Simulation summary

PET-OMAD-S (machine-learned potential) gives AgAlPbS4 (No. 5) a volume of 23 Å3/atom.
optB88-vdW predicts that TiGa7 (No. 225) has an E_form of -0.1 eV atom⁻¹.
mBEEF predicts that V2PdCu (No. 123) has a DOS near EF (about ±0.2 eV) of 0.801 states/eV per atom and a ⟨vF⟩ of 3.383 10⁵ m/s.
LAK gives La2RhPt3Sn4 (No. 115) (under 6 GPa pressure) a DOS near EF (about ±0.2 eV) of 0.539 states/eV per atom.
DFT-r2SCAN predicts that B20-type MnGe (uniaxial [001] strain of +1.5%) has a net spin moment of 1.1 Bohr magnetons per atom. In experiments on unstrained MnGe (cubic B20 (FeSi type), P213), the saturation moment per atom is 1 μB (ceramic, high-field magnetisation).
vdW-DF2 gives Hf4Se5S3 (No. 6) a Hill shear modulus of 15.65 GPa, a Young's modulus (Voigt–Reuss–Hill average) of 39.86 GPa and a VRH Poisson's ratio of 0.274.
DFT (LDA) gives CsCl-type InSe a DOS near EF (about ±0.2 eV) of 0.477 states/eV per atom and a ⟨vF⟩ of 6.951 10⁵ m/s.
HISS gives Co4PtSi5 (No. 83) (remark: doubtful) a volume of 11 Å3/atom.
DFT-PBEsol gives MnFe2Pt2Pd5 (No. 99) (-2.4% (001) biaxial strain, out-of-plane dimension fixed) a DOS near EF (about ±0.2 eV) of 1.019 states/eV per atom, a spin polarization P close to the Fermi level of -17.85 %, a largest on-site spin moment of 3.563 μ_B and an average in-plane stress (σxx + σyy)/2 (tensile > 0) of -12.23 GPa.
HSE06+BSE predicts that La2MoO6 (No. 121) (under 12 GPa pressure) (remark: doubtful) has an Eb (lowest direct exciton) of 1.056 eV.
DFT-r2SCAN predicts that MnFe3Pd3Ni (Pmm2) (+2.4% biaxial strain in the (001) plane, other dimensions held) has a net spin moment of 1.9 Bohr magnetons per atom.
r2SCAN+D3(BJ) predicts that CTe2 (No. 60) (+1.6% (001) biaxial strain, out-of-plane dimension fixed) (remark: doubtful) has a conduction-band effective mass of 0.79 m_e.
PET-OMat-S (machine-learned potential) predicts that ZrTaGaC (No. 186) has an energy per atom referenced to the P-3m1-ordered phase with 0% unlike pairs of -30.65 meV/atom.
SevenNet-l3i5 (machine-learned potential) predicts that La5As4Sb (No. 166) has an E_form of -1.5 eV atom⁻¹.
PET-MAD-S 1.6 (machine-learned potential) gives InGaAl3P5 (No. 160) (+1.2% (0001) biaxial strain) a volume of 22 Å3/atom.
DFT-r2SCAN gives Ir12Co2Ru (No. 87) a volume of 14 Å3/atom.
WC predicts that VPt3 (No. 194) (ferromagnetically ordered) has a DOS near EF (about ±0.2 eV) of 1.025 states/eV per atom, a spin polarization P close to the Fermi level of 33.47 % and a largest on-site spin moment of 0.848 μ_B. Experimentally, VPt3 (phase not stated) has an ordered moment of 1 μB (for V, 1.7 K, atomically ordered).
DFT-r2SCAN gives CaMnAu2 (Fm-3m) a DOS near EF (about ±0.2 eV) of 0.501 states/eV per atom, a ⟨vF⟩ of 7.658 10⁵ m/s, a spin polarization P close to the Fermi level of -31.68 % and a largest on-site spin moment of 4.344 μ_B.
DFT (LDA) gives Zr3Co2Cu3 (No. 189) (uniaxial [0001] strain of -0.75%) a calculated band gap of 0.0 eV.
r2SCAN+SOC predicts that La3Au2 (P4/mbm) has a volume of 29 Å3/atom.
DFT-r2SCAN predicts that Fe3Ge (No. 221) (uniaxial [001] strain of +1%) (remark: doubtful) has a volume of 12 Å3/atom. Experiment gives unstrained Fe3Ge (P63/mmc) a volume of 12.21 Å³/atom (diffraction).
DFT-HSE06 gives ZrTi3Se6Te2 (No. 156) a calculated band gap of 0.0 eV.
DFT-r2SCAN predicts that Be2Cd3Se2Te3 (No. 160) has a volume of 28 Å3/atom.
DFT-PBEsol predicts that LiMgPtAs (No. 216) has a DOS near EF (about ±0.2 eV) of 0.146 states/eV per atom, a Hill shear modulus of 27.80 GPa, a Young's modulus (Voigt–Reuss–Hill average) of 76.27 GPa, an elastic modulus C11 of 111.6 GPa, an elastic modulus C12 of 92.79 GPa and an elastic modulus C44 of 55.23 GPa.
EAM (force field) predicts that Ta4AlW5 (No. 123) (+2.4% (100) biaxial strain, out-of-plane dimension fixed) has a total energy per atom referenced to zero strain of 20.14 meV/atom and an average in-plane stress (σxx + σyy)/2 (tensile > 0) of 5.705 GPa.
DFT-PBEsol predicts that LaCN2Cl (No. 11) (-2.4% (001) biaxial strain) (remark: without LO-TO splitting) has a highest-frequency Γ mode without LO–TO splitting of 2101 cm^-1.
HSEsol predicts that Sc3Ag3Te2Se4 (No. 12) (shear strain of +2.25% between the [001] and [010] directions) has a calculated minimum direct band gap of 1.752 eV.
GAM gives K2UO4 (No. 65) a volume of 22 Å3/atom. In experiments on K2UO4 (I4/mmm), the volume is 17.62 Å³/atom (diffraction).
DFT-HSE06 predicts that Sc3CoAg2 (Cmmm) has a calculated band gap of 0.0 eV.
LAK predicts that Cd5HgS3Te3 (No. 8) has a conduction-band effective mass of 0.11 m_e.
DFT-PBEsol predicts that Lu2NbVO8 (No. 5) has a volume of 12 Å3/atom.
DFT-PBEsol gives FePdB2 (No. 74) (ferromagnetically ordered) an E_form of -0.2 eV atom⁻¹.